Simulation summary

- Yb$_{2}$O$_{3}$ (P-3m1): the Hubbard-I limit (on PBEsol, with multiplets scaled to measurement) f-ion oxidation state (Hubbard-I) 3, Hubbard-I charge-transfer energy Δ$_{CT}$ (filled bands → f shell) 4.1 eV
- CeNi2Ge2 (I4/mmm): the Hubbard-I limit (on PBEsol, with multiplets scaled to measurement) f-ion oxidation state (Hubbard-I) 3, Hubbard-I charge-transfer energy Δ$_{CT}$ (filled bands → f shell) 4.3 eV
- Rb$_{2}$NaGdCl$_{6}$ (P2$_{1}$/c): the Hubbard-I limit (on PBEsol, with multiplets scaled to measurement) f-ion oxidation state (Hubbard-I) 3, Hubbard-I charge-transfer energy Δ$_{CT}$ (filled bands → f shell) 7.2 eV
- AgErS2 (I41md): the Hubbard-I limit (on PBEsol, with multiplets scaled to measurement) f-ion oxidation state (Hubbard-I) 3, Hubbard-I charge-transfer energy Δ$_{CT}$ (filled bands → f shell) 3.7 eV